Simulation summary

CaEu3S4 [Pm-3m] by r²SCAN → atomic volume 24.8 Å³/atom
Sc6FeTe2 [P-62m] by r²SCAN → atomic volume 22.0 Å³/atom
Mg5 O12 Te3 [R3, rhombohedral] by r²SCAN+rVV10 → atomic volume 12.4 Å³/atom
N1 Pr1 [P6₃mc, hexagonal] by PBE → atomic volume 21.0 Å³/atom [expt.: N1 Pr1 (Fm-3m): volume = 17.07 Å³/atom (diffraction)]
Cu1 Mg1 Se2 Tl1 [I4̄m2, tetragonal] by PBEsol → atomic volume 22.6 Å³/atom
Tl4CdTe3 [Iba2] by r²SCAN+rVV10 → atomic volume 32.4 Å³/atom
Bi2 Cl2 F2 O1 [P2₁/m, monoclinic] by r²SCAN+rVV10 → atomic volume 17.8 Å³/atom
C1 Na2 S3 [C2/c, monoclinic] by r²SCAN → atomic volume 25.6 Å³/atom